| compound | space group | system | functional | calculated band gap [eV] | lab value |
|---|---|---|---|---|---|
| tetragonal Li4AgCl5 | I4/mmm, tetragonal | (100) facet, 3.7 Å thin film | HSE | 4.75 | - |
| tetragonal Sr2ZrTiO6 | I4/m, tetragonal | - | r²SCAN+D3(BJ)-ATM | 3.13 | - |
| 3R-CaSi2 | R-3m | (10-11) surface, 12.9 Å film | r²SCAN | 0.00 | bulk CaSi2 (3-layer polytype, R-3m): band gap 0 eV (metallic, no gap) |
| trigonal Hf2TaC3 | P-3m1, trigonal | - | r²SCAN | 0.00 | - |